With r2SCAN+rVV10, we obtain for trigonal intermetallic Fe$_{2}$Al (space group #164) an atomic volume of 12.2 Å³/atom.

Calculations on trigonal AlGa$_{3}$Sc$_{2}$FeCu$_{5}$O$_{13}$ (space group #156) with r2SCAN+U yield an atomic volume of 11.4 Å³/atom.

With r2SCAN meta-GGA, we obtain for monoclinic gold ruthenium oxide Au$_{2}$RuO$_{3}$ (space group #12) an atomic volume of 13.6 Å³/atom.

With r2SCAN+rVV10, we obtain for orthorhombic aluminum tin tantalum oxide AlSnTaO$_{6}$ (space group #60) an atomic volume of 10.6 Å³/atom.

Calculations on TiMn (space group Pm-3m) with r2SCAN meta-GGA yield an atomic volume of 13.9 Å³/atom.

With r2SCAN meta-GGA, we obtain for rhombohedral titanium nitride Ti$_{9}$N (space group #166) an atomic volume of 15.9 Å³/atom.

With r2SCAN meta-GGA, we obtain for tetragonal cobalt vanadium tungsten nitride CoVWN$_{4}$ (space group #115) an atomic volume of 10.6 Å³/atom.

Calculations on orthorhombic Ni$_{14}$O$_{13}$F$_{2}$ (space group #71) with r2SCAN+U+rVV10 yield an atomic volume of 9.4 Å³/atom.

With r2SCAN meta-GGA, we obtain for monoclinic barium nickel aluminum nitride Ba$_{2}$NiAlN$_{3}$ (space group #14) an atomic volume of 18.4 Å³/atom.

With PBE0, we obtain for rhombohedral Sr$_{5}$Ca$_{2}$Hf$_{7}$B$_{14}$O$_{42}$ (space group #146) an atomic volume of 12.0 Å³/atom.

With r2SCAN meta-GGA, we obtain for tetragonal lanthanum nickel arsenide La$_{5}$Ni$_{2}$As (space group #123) an atomic volume of 29.3 Å³/atom.

Calculations on orthorhombic hafnium zirconium nitride HfZr$_{2}$N$_{4}$ (space group #62) with r2SCAN meta-GGA yield an atomic volume of 12.4 Å³/atom.

Calculations on TiCuSi2 (space group P4/nmm) with r2SCAN meta-GGA yield an atomic volume of 13.6 Å³/atom.

With r2SCAN meta-GGA, we obtain for monoclinic calcium yttrium antimonide Ca$_{3}$Y$_{2}$Sb$_{4}$ (space group #14) an atomic volume of 29.9 Å³/atom.

Calculations on trigonal cadmium manganese sulfide CdMn$_{3}$S$_{4}$ (space group #156) with r2SCANh yield an atomic volume of 22.8 Å³/atom.

Calculations on monoclinic nickel cobalt oxide NiCo$_{5}$O$_{12}$ (space group #12) with r2SCAN+U+rVV10 yield an atomic volume of 9.8 Å³/atom.

Calculations on triclinic molybdenum germanide Mo$_{9}$Ge (space group #2) with r2SCAN meta-GGA yield an atomic volume of 15.5 Å³/atom.

Calculations on rhombohedral rubidium lithium iron oxide RbLiFe$_{2}$O$_{4}$ (space group #146) with r2SCAN+U yield an atomic volume of 15.5 Å³/atom.

Measurements on VMoO5 (P4/n) find a volume of 13.30 Å³/atom (diffraction). With r2SCAN+U, we obtain for VMoO5 (space group P4/n) an atomic volume of 13.4 Å³/atom.

With r2SCAN+rVV10, we obtain for triclinic indium tin oxide In$_{2}$SnO$_{5}$ (space group #2) (no spin) an atomic volume of 12.5 Å³/atom.

Measurements on UCo (I213) find a volume of 16.05 Å³/atom (diffraction). With r2SCAN meta-GGA, we obtain for cubic intermetallic UCo (space group #227) an atomic volume of 14.8 Å³/atom.

With r2SCAN+rVV10, we obtain for hexagonal titanium ruthenium sulfide TiRuS$_{3}$ (space group #182) an atomic volume of 16.1 Å³/atom.

With r2SCAN meta-GGA, we obtain for NiPd3 (space group Cmmm) an atomic volume of 14.1 Å³/atom.

Calculations on BePtSe3 (space group Pm) with r2SCAN+rVV10 yield an atomic volume of 22.5 Å³/atom.

With r2SCAN+rVV10, we obtain for SbTe2 (space group C2/m) (no spin) an atomic volume of 31.6 Å³/atom.

Calculations on hexagonal Be$_{2}$SiON$_{2}$ (space group #186) with r2SCAN meta-GGA yield an atomic volume of 7.9 Å³/atom.

Calculations on orthorhombic intermetallic NaTiHg (space group #57) with r2SCAN meta-GGA yield an atomic volume of 22.4 Å³/atom.

With r2SCAN meta-GGA, we obtain for monoclinic strontium scandium iridium oxide SrSc$_{2}$IrO$_{6}$ (space group #14) an atomic volume of 12.6 Å³/atom.

With r2SCAN+rVV10, we obtain for WSi2O7 (space group P42/mmc) an atomic volume of 16.1 Å³/atom.

Calculations on ZnInTe (space group Pm) with r2SCAN+rVV10 yield an atomic volume of 27.8 Å³/atom.

With r2SCAN meta-GGA, we obtain for rhombohedral cobalt silicide Co$_{4}$Si$_{3}$ (space group #167) (no spin) an atomic volume of 10.9 Å³/atom.

With r2SCAN+rVV10, we obtain for hexagonal calcium gold arsenide CaAuAs (space group #194) an atomic volume of 22.0 Å³/atom.